Compound  Symmetry  Functional  Formation energy from the elements [eV atom⁻¹]  experiment
Ba2LaTaO6  P21/c, monoclinic  r²SCAN  -3.38  -
Ta12O29  C2/m, monoclinic  r²SCAN  -3.04  -
PdGeS  Pca21, orthorhombic  r²SCAN  -0.49  -
ordered Hg0.5Zn0.5Se  Pmn21, orthorhombic  r2SCAN+rVV10  -0.52  -
SrAu2Se2  I41/amd, tetragonal  r2SCAN+rVV10  -0.93  -
Mg2ZnWO6  R3, rhombohedral  r²SCAN  -2.48  -
ZnW2O6  Cc  r2SCAN+U  -1.95  -
Mg3PtO2(BO3)2  C2/m, monoclinic  r²SCAN  -2.44  -
Cs4SiTe4  P-43n, cubic  r2SCAN+rVV10  -1.05  -
thorium monosulphide  Fm-3m, cubic  r²SCAN  -2.04  formation enthalpy = -399.6 kJ/mol (cubic, 298 K)
Magnéli phase V9O17  -  r2SCAN+U  -2.48  -
ordered CaTe0.8Se0.2  Immm, orthorhombic  r2SCAN+rVV10  -1.99  -
farringtonite magnesium orthophosphate  P21/c, monoclinic  r²SCAN  -2.85  formation enthalpy = -3780 kJ/mol, or -3.014 eV/atom (powder, 298 K, tabulated thermochemical value)
barium dioxide  C2/c, monoclinic  r²SCAN  -2.06  BaO2 (I4/mmm): formation enthalpy = -634.3 kJ/mol, or -2.191 eV/atom (single crystal, 298 K)
fresnoite-type Rb2V3O8  -  r2SCAN+U  -2.46  -
layered lithium chromite  R-3m, rhombohedral  r2SCAN+U  -2.41  -
Ca2Tl8Pb  P4/mmm, tetragonal  r²SCAN  -0.16  -
Ge3TeSe2  P3m1  r2SCAN+rVV10  -0.13  -
Ba2NdBiO6  C2/m, monoclinic  r²SCAN  -2.59  -
RbSc3F10  Pmma, orthorhombic  r²SCAN  -4.12  -
monoclinic double perovskite strontium cobalt tungstate  -  r2SCAN+U  -2.63  -
Ca5Nb4O15  P-3m1  r²SCAN  -3.12  -
UOBr3  P42/mnm  r2SCAN+rVV10  -2.02  UOBr3 (phase not stated): formation enthalpy = -236 kcal/mol (298 K)
dizinc titanate  Imma, orthorhombic  r²SCAN  -2.34  Zn2TiO4 (alloy, Fd-3m): formation enthalpy = -1652 kJ/mol (298.15 K, critical compilation of thermochemical measurements)